hcp Cd by DFT-PBE → elastic tensor component C13 44.60 GPa, elastic tensor component C33 59.77 GPa, elastic tensor component C44 4.41 GPa, Poisson's ratio (Hill) 0.440, polycrystalline longitudinal sound velocity 2.656 km/s, transverse elastic wave velocity in the polycrystal 0.867 km/s; vs measured: C13 = 39.9 GPa (hcp, single crystal, 300 K, adiabatic), C33 = 50.85 GPa (hcp, single crystal, 300 K, adiabatic), C44 = 20 GPa (hexagonal, single crystal, 298 K, adiabatic), Poisson's ratio = 0.31 (hcp, 300 K, approximate), longitudinal speed of sound = 2780 m/s (293 K), transverse speed of sound = 1.5 km/s (polycrystal, 293 K)
CsCl-type RuAl, (001)-plane biaxial strain: +2.4%, cell clamped out of plane by DFT-PBEsol → resistivity ρ at 300 K 8.0 uOhm cm; vs measured: unstrained RuAl (Pm-3m): resistivity = 14.3 μΩ cm (polycrystal, 300 K, van der Pauw)
ordered Ge0.75Si0.25 (P-4m2) by DFT-PBEsol → elastic tensor component C33 126.3 GPa, elastic tensor component C44 64.59 GPa, Poisson's ratio (Hill) 0.212, empirical-model Hv 8.033 GPa, polycrystalline longitudinal sound velocity 5.601 km/s, transverse elastic wave velocity in the polycrystal 3.385 km/s
half-Heusler TiPtSn by DFT (LDA) → atomic volume 18.9 Å^3/atom; vs measured: volume = 19.48 Å³/atom (diffraction)
famatinite-type Ga0.75Al0.25As by DFT (LDA) → harmonic average of the effective mass of holes over crystal directions 0.118 m0
α-GeTe (R3m), +1% biaxial strain in the (11-20) plane by DFT-PBEsol → GH 30.86 GPa, VRH Young's modulus 73.71 GPa, energy relative to the unstrained structure 1.555 meV atom⁻¹, average of the two in-plane principal stresses (tension taken as positive) 0.927 GPa, Poisson's ratio (Hill) 0.194; vs measured: unstrained GeTe (R3m): shear modulus = 20 GPa (resonant ultrasound spectroscopy at room temperature), Young's modulus = 50.9 GPa (resonant ultrasound spectroscopy at room temperature), Poisson's ratio = 0.27 (resonant ultrasound spectroscopy at room temperature)
NaCl-type YSe by DFT-PBEsol → elastic tensor component C44 14.90 GPa, Poisson's ratio (Hill) 0.319, polycrystalline longitudinal sound velocity 4.736 km/s, transverse elastic wave velocity in the polycrystal 2.441 km/s, ΘD (elastic) 286.0 K
B2 YAu by optB88-vdW → atomic volume 23.1 Å^3/atom; vs measured: volume = 22.54 Å³/atom (diffraction)
KCdBi (P4/nmm), on the lattice of KCdSb by DFT-PBEsol → theoretical VBM–CBM gap 0.00 eV
ordered K0.25Na0.75H (Pm-3m) by PET-OMAD-S (machine-learned potential) → atomic volume 16.2 Å^3/atom
ordered W0.5Mo2.5Pt (P-4m2) by r2SCAN+rVV10 → average DOS within approximately ±0.2 eV of the Fermi level 0.891 states/eV per atom
L12 LaPd3 (Pm-3m) by DFT-PBE → lowest zone-centre optic mode frequency (negative when imaginary) 92.46 cm⁻¹